Crystal  Symmetry  System  Method  Remark  Result  experimental value
CuGaTi2O6  #146  copper-site cobalt, 1 of 4 replaced  HSEsol  -  calculated widest band gap in the vicinity of the Fermi level 1.128 eV; calculated energy of the lowest unoccupied state relative to the highest occupied state 1.128 eV; net magnetic moment of the simulation cell (spin only) 2 Bohr magnetons; largest single-site spin moment (m_max) 2.526 Bohr magnetons  -
In2SSe2  #109  -  optPBE-vdW  -  calculated widest band gap in the vicinity of the Fermi level 1.369 eV; calculated energy of the lowest unoccupied state relative to the highest occupied state 1.369 eV  -
NaScP2S6  #43  phosphorus-site germanium, dopant: Ge, 25%  SCAN0  doubtful: a missing or small moment may come from starting with too little spin, or none  calculated widest band gap in the vicinity of the Fermi level 3.330 eV; calculated energy of the lowest unoccupied state relative to the highest occupied state 0.000 eV; net magnetic moment of the simulation cell (spin only) 0.000 Bohr magnetons; largest single-site spin moment (m_max) 0.000 Bohr magnetons  -
anti-bixbyite magnesium nitride  -  -  RS-DDH  -  calculated widest band gap in the vicinity of the Fermi level 3.116 eV; calculated energy of the lowest unoccupied state relative to the highest occupied state 3.116 eV  band gap 2.8 eV
Ba2ZrTiN4  #99  nitrogen-site carbon (next to 1 Zr), 1 of 16 replaced  DFT-HSE06  doubtful  calculated widest band gap in the vicinity of the Fermi level 0.672 eV; net magnetic moment of the simulation cell (spin only) 1 Bohr magnetons  -
CdZn7S5Se3  #156  sulfur-site antimony (site 2 of 5), 1 of 15 replaced  RS-DDH  doubtful: the k-mesh, or the interpolation on it, may be too coarse  calculated widest band gap in the vicinity of the Fermi level 1.735 eV; net magnetic moment of the simulation cell (spin only) 0.000 Bohr magnetons; largest single-site spin moment (m_max) 0.000 Bohr magnetons  -
Cu2SiS3  #36  -  CAM-B3LYP  -  calculated widest band gap in the vicinity of the Fermi level 5.582 eV; calculated energy of the lowest unoccupied state relative to the highest occupied state 5.582 eV  Cu2SiS3 (Cc): band gap 2.56 eV (powder)
TiS3  -  neutral S-on-Ti antisite in a sheet, 32-atom cell  HSE12s  doubtful  calculated widest band gap in the vicinity of the Fermi level 0.436 eV  -
K2NaTlI4  P2/m  Se substituting for I (next to 3 K, 2 Na and 1 Tl), 1 in 16  DFT-HSE06  -  calculated widest band gap in the vicinity of the Fermi level 2.694 eV; calculated energy of the lowest unoccupied state relative to the highest occupied state 1.138 eV; net magnetic moment of the simulation cell (spin only) 1 Bohr magnetons; largest single-site spin moment (m_max) 0.404 Bohr magnetons  -
SrLa2O4  Cmcm  H substituting for O (next to 2 La and 2 Sr), 1 in 16  DFT-HSE06  -  calculated widest band gap in the vicinity of the Fermi level 3.688 eV; calculated energy of the lowest unoccupied state relative to the highest occupied state 0.000 eV  -
Cs3ReO4  Imm2  Ru substituting for Re, 1 in 4  DFT-r2SCAN  -  calculated widest band gap in the vicinity of the Fermi level 0.931 eV; calculated energy of the lowest unoccupied state relative to the highest occupied state 0.931 eV  -
Y2ScAlO6  #14  yttrium-site lutetium, 1 of 8 replaced  HISS  -  calculated widest band gap in the vicinity of the Fermi level 7.289 eV; calculated energy of the lowest unoccupied state relative to the highest occupied state 7.289 eV  -
NaScS2  #166  sulfur-site bromine, 1 of 14 replaced  AM05  -  calculated widest band gap in the vicinity of the Fermi level 1.809 eV; calculated energy of the lowest unoccupied state relative to the highest occupied state 0.000 eV  -
MgCdHgS3  Cm  In substituting for Hg (site 2 of 2), 1 in 4  DFT-HSE06  -  calculated widest band gap in the vicinity of the Fermi level 1.864 eV; calculated energy of the lowest unoccupied state relative to the highest occupied state 0.000 eV  -
dimagnesium carbide  #225  -  SCAN  -  calculated widest band gap in the vicinity of the Fermi level 1.042 eV; calculated energy of the lowest unoccupied state relative to the highest occupied state 1.042 eV  -
CsScS2  #166  -  TPSSh  -  calculated widest band gap in the vicinity of the Fermi level 2.390 eV; calculated energy of the lowest unoccupied state relative to the highest occupied state 2.390 eV  -
strontium hafnate  #167  neutral oxygen vacancy, 30-atom simulation cell  DFT-r2SCAN  -  calculated widest band gap in the vicinity of the Fermi level 2.745 eV; calculated energy of the lowest unoccupied state relative to the highest occupied state 1.208 eV  undoped SrHfO3 (cubic perovskite, Pm-3m): band gap 6.1 eV
HgPb2Br4  #12  -  SCAN0  -  calculated widest band gap in the vicinity of the Fermi level 3.092 eV; calculated energy of the lowest unoccupied state relative to the highest occupied state 3.092 eV  -
delafossite ScCuO2  #166  -  r2SCAN+rVV10  -  calculated widest band gap in the vicinity of the Fermi level 2.442 eV; calculated energy of the lowest unoccupied state relative to the highest occupied state 2.442 eV  optical gap 3.88 eV (3-layer polytype, powder, UV-vis absorption spectra)
K2Sb2SeTe3  P1  neutral Te-on-Se antisite, 32-atom cell  M06-HF  -  calculated widest band gap in the vicinity of the Fermi level 5.978 eV; calculated energy of the lowest unoccupied state relative to the highest occupied state 5.978 eV  -
ordered In0.5Al0.5N  #31  neutral indium vacancy (site 2 of 2), 32-atom simulation cell  DD-RSH-CAM  -  calculated widest band gap in the vicinity of the Fermi level 0.783 eV; calculated energy of the lowest unoccupied state relative to the highest occupied state 0.783 eV; net magnetic moment of the simulation cell (spin only) 3 Bohr magnetons; largest single-site spin moment (m_max) 0.673 Bohr magnetons  In0.5Al0.5N (alloy, wurtzite, P63mc): optical gap 2.56 eV (film, sputtered on sapphire, degenerate n-type 10^20-10^21 cm-3, Burstein-Moss shifted)
scheelite-type ScVO4  I41/a  Pd substituting for V, 1 in 4  HSE12s  -  calculated widest band gap in the vicinity of the Fermi level 1.752 eV; calculated energy of the lowest unoccupied state relative to the highest occupied state 0.939 eV; net magnetic moment of the simulation cell (spin only) 1 Bohr magnetons; largest single-site spin moment (m_max) 0.296 Bohr magnetons  undoped ScVO4 (I41/amd): optical gap 3.49 eV (77 K, lowest band of the luminescence excitation spectrum)
RbMgSb  #129  neutral antimony on the magnesium site, 48-atom simulation cell  DFT-HSE06  -  calculated widest band gap in the vicinity of the Fermi level 1.111 eV; calculated energy of the lowest unoccupied state relative to the highest occupied state 0.000 eV  -
Cd3Zn4O7  #8  -  DFT-HSE06  -  calculated widest band gap in the vicinity of the Fermi level 1.609 eV; calculated energy of the lowest unoccupied state relative to the highest occupied state 1.609 eV  -
pyroxene NaMnGe2O6  -  -  DFT-HSE06  -  calculated widest band gap in the vicinity of the Fermi level 2.785 eV; calculated energy of the lowest unoccupied state relative to the highest occupied state 2.785 eV; largest single-site spin moment (m_max) 3.493 Bohr magnetons  ordered moment 1.92 μB (for Mn, 3 K, neutron powder diffraction)
HfZr3O8  P-4m2  Y substituting for Zr (site 1 of 2), 8.33% Y  DFT-HSE06  -  calculated widest band gap in the vicinity of the Fermi level 5.627 eV; calculated energy of the lowest unoccupied state relative to the highest occupied state 0.000 eV; net magnetic moment of the simulation cell (spin only) 0.998 Bohr magnetons; largest single-site spin moment (m_max) 0.064 Bohr magnetons  -
ordered Sn0.125Si0.875C  #25  -  HISS+SOC  -  calculated widest band gap in the vicinity of the Fermi level 2.250 eV; calculated energy of the lowest unoccupied state relative to the highest occupied state 2.250 eV; VRH shear modulus G 192.5 GPa; Young's modulus (Voigt–Reuss–Hill average) 452.1 GPa; isotropic Poisson ratio (VRH) 0.174; Vickers hardness predicted by an empirical model 29.07 GPa  -
silicon carbide  -  silicon-site phosphorus in a sheet, dopant: P, 2.78%  DFT-HSE06  -  calculated widest band gap in the vicinity of the Fermi level 2.169 eV; calculated energy of the lowest unoccupied state relative to the highest occupied state 0.955 eV; net magnetic moment of the simulation cell (spin only) 1 Bohr magnetons; largest single-site spin moment (m_max) 0.157 Bohr magnetons  -
stannite-type copper zinc germanium sulfide  -  germanium-site cobalt, 1 of 4 replaced  DFT-HSE06  doubtful: the moment doesn't fit the electron count, so bands are partly filled on this k-mesh  calculated widest band gap in the vicinity of the Fermi level 1.411 eV; calculated energy of the lowest unoccupied state relative to the highest occupied state 0.000 eV; net magnetic moment of the simulation cell (spin only) 2.75 Bohr magnetons; largest single-site spin moment (m_max) 2.384 Bohr magnetons  undoped Cu2ZnGeS4 (stannite, I-42m): band gap 2.25 eV (300 K, direct)
ZrSnS2Se2  #12  -  HSE06+D3(BJ)  -  calculated widest band gap in the vicinity of the Fermi level 0.316 eV; calculated energy of the lowest unoccupied state relative to the highest occupied state 0.316 eV  -
K3PtH5  P4/mbm  Ag substituting for Pt, 1 in 4  AM05  -  calculated widest band gap in the vicinity of the Fermi level 1.655 eV; calculated energy of the lowest unoccupied state relative to the highest occupied state 0.248 eV  -
Hg2Zn3S5  Cm  Au substituting for Zn (site 3 of 3), 1 in 9  DFT-HSE06  -  calculated widest band gap in the vicinity of the Fermi level 1.439 eV; calculated energy of the lowest unoccupied state relative to the highest occupied state 0.000 eV  -